Calculated properties

Task: estimate the MACE-MPA-0 (machine-learned potential) result for LaScB<sub>4</sub>C<sub>4</sub> [P4/m, no. 83].
Answer: lowest zone-center optical phonon frequency (negative if imaginary) -82.92 1/cm

Q: What does DFT-LDA give for a free-standing 2D crystal of molybdenum diselenide?
A: The lowest zone-center optical phonon frequency (negative if imaginary) is 171.0 1/cm.

Q: What does r²SCAN+D3(BJ) give for Ga<sub>2</sub>NP [P3m1, no. 156]?
A: The mass density is 5.173 g/cc, the mean nearest-neighbour distance is 2.137 Å, the unit-cell parameter a is 3.424 Å, the cell parameter along the c axis is 17.49 Å and the mean first-shell distance ⟨R⟩ for the Ga site is 2.156 Å.

Task: estimate the HSE06 hybrid DFT result for PbTiO<sub>2</sub>S [P4mm, no. 99] (at 20 GPa).
Answer: computed minimum direct energy gap 0.820 eV

Q: What does DFT (PBEsol) give for K<sub>2</sub>LaScTe<sub>4</sub> [C2/m, no. 12]?
A: The mass density is 4.646 g/cc, the mean nearest-neighbour distance is 3.114 Å, the unit-cell parameter a is 16.35 Å, the lattice constant b is 4.439 Å, the cell parameter along the c axis is 7.706 Å and the β angle of the conventional unit cell is 99.15 deg.

Task: estimate the DFT (PBE) result for CdMgZn<sub>2</sub>Se<sub>4</sub> [P-42m, no. 111] (+2.4% biaxial strain in the (110) plane).
Answer: average volume per atom 26.7 A^3/atom

When ZrO2 (Pca21) is measured, a = 5.26, b = 5.068, c = 5.077 Å (diffraction, on the paper's own axes). When unstrained ZrO2 (baddeleyite, P21/c) is measured, the density is 5.69 g/cm³ (pigment, specific gravity).
Q: What does r2SCAN meta-GGA give for zirconia [Pca2<sub>1</sub>, no. 29] (+2% biaxial strain in the (001) plane)?
A: The unit-cell parameter a is 5.391 Å, the lattice constant b is 5.177 Å, the cell parameter along the c axis is 5.045 Å, the mass density is 5.813 g/cc, the mean nearest-neighbour distance is 2.080 Å and the shortest center-to-vertex distance in the O coordination polyhedron is 2.056 Å.

Q: What does DFT (PBE) give for a free-standing 2D crystal of InGaSSe (remark: doubtful)?
A: The IP is 5.95 eV.

Task: estimate the DFT (PBE) result for Mg7Hf [Fm-3m].
Answer: mass density 3.215 g/cc, mean nearest-neighbour distance 3.169 Å, unit-cell parameter a 8.964 Å and average distance from the Hf site to its 12 nearest neighbors 3.169 Å

Q: What does DFT (PBE) give for WMo [Cmmm, no. 65] (+1.5% biaxial strain in the (010) plane)?
A: The density of states within about 0.2 eV of the Fermi energy is 0.542 states/eV per atom, the mean Fermi speed is 7.708 10⁵ m/s and the mean biaxial stress (tension positive) is 6.783 GPa.

Q: What does r²SCAN+rVV10 give for a free-standing 2D crystal of boron nitride?
A: The IP is 6.04 eV.

Task: estimate the PET-OMat-S (machine-learned potential) result for Sr<sub>2</sub>TiSnO<sub>6</sub> [I4/m, no. 87] (at 6 GPa).
Answer: average volume per atom 12.5 A^3/atom

Task: estimate the PET-OMAD-S (machine-learned potential) result for InScN<sub>2</sub> [P3m1, no. 156].
Answer: average volume per atom 14.8 A^3/atom

Task: estimate the DFT (PBEsol) result for SrNi<sub>2</sub>Ag<sub>3</sub> [P6/mmm, no. 191] (+0.5% biaxial strain in the (0001) plane).
Answer: energy difference ΔE with respect to the unstrained lattice 0.462 meV/atom and mean biaxial stress (tension positive) 0.763 GPa

Task: estimate the MACE-MPA-0 (machine-learned potential) result for Cd4GeS3Te2 [I4mm] (remark: without LO-TO splitting).
Answer: top zone-centre optical mode 292 1/cm

Q: What does DFT-LDA give for SbBiN2O [Cc] (+1.8% shear strain between [010] and [001])?
A: The energy difference ΔE with respect to the unstrained lattice is 0.444 meV/atom and the τ is 0.502 GPa.

Q: What does PBE+D3(BJ) give for ZrVS<sub>2</sub>Se<sub>2</sub> [Pm, no. 6] (+1% uniaxial strain along [001])?
A: The average volume per atom is 20.2 A^3/atom.

Task: estimate the PBE+D3(BJ) result for W4SSe7 [Cm].
Answer: shortest center-to-vertex distance in the Se coordination polyhedron 2.531 Å and largest Se–ligand distance in the first coordination shell 2.543 Å

In experiments on CsPbBr1.5Cl1.5 (alloy, Pnma) at ambient pressure, the band gap is 2.6 eV (diffuse reflectance).
Task: estimate the HSE06@PBE result for Cs<sub>2</sub>Pb<sub>2</sub>Cl<sub>3</sub>Br<sub>3</sub> [P4mm, no. 99] (at 1 GPa).
Answer: computed band gap 2.61 eV

Task: estimate the DFT (PBEsol) result for cubic BaTiO3 [Pm-3m] (remark: doubtful).
Answer: direction-averaged hole mass m<sub>h</sub> (harmonic mean) 1.099 m₀

Q: What does r2SCAN meta-GGA give for YIn<sub>4</sub>N<sub>5</sub> [I4/m, no. 87] (+0.75% biaxial strain in the (001) plane)?
A: The electron band mass is 0.12 m₀.

Q: What does r2SCAN meta-GGA give for zinc-blende SiGe?
A: The G<sub>VRH</sub> is 63.02 GPa, the modulus of elasticity (Hill average) is 152.0 GPa, the structural energy difference relative to the P-6m2 form is -0.13 meV/atom, the polycrystalline Poisson's ratio ν (Hill average) is 0.206 and the H<sub>V</sub> (empirical estimate) is 9.516 GPa.

Task: estimate the rSCAN result for Pb<sub>3</sub>Hf<sub>2</sub>SnO<sub>9</sub> [Pm, no. 6].
Answer: direction-averaged hole mass m<sub>h</sub> (harmonic mean) 0.761 m₀

Task: estimate the DFT (PBE) result for cesium hexachlorogermanate [Fm-3m, no. 225] (-2.25% biaxial strain in the (001) plane).
Answer: lowest zone-center optical phonon frequency (negative if imaginary) 47.48 1/cm